At the PW91 level, L12 AuPd3 (-2% (110) biaxial strain) shows a computed energy gap of 0.0 eV.
According to HSE06@PBE, GaAlO3 (gallium aluminum oxide) [R3c, #161] has a computed energy gap of 5.4 eV. As measured, GaAlO3 (alloy, R-3c) has a band gap of 6.45 eV (film, XPS energy-loss onset).
At the HSE06 level, InScZnO4 [R3m] (-1.5% uniaxial strain along [1-100]) shows a computed energy gap of 3.4 eV.
According to optB88-vdW, ZnSnN2 (zinc tin nitride) [P-6m2, #187] has a computed energy gap of 0.0 eV.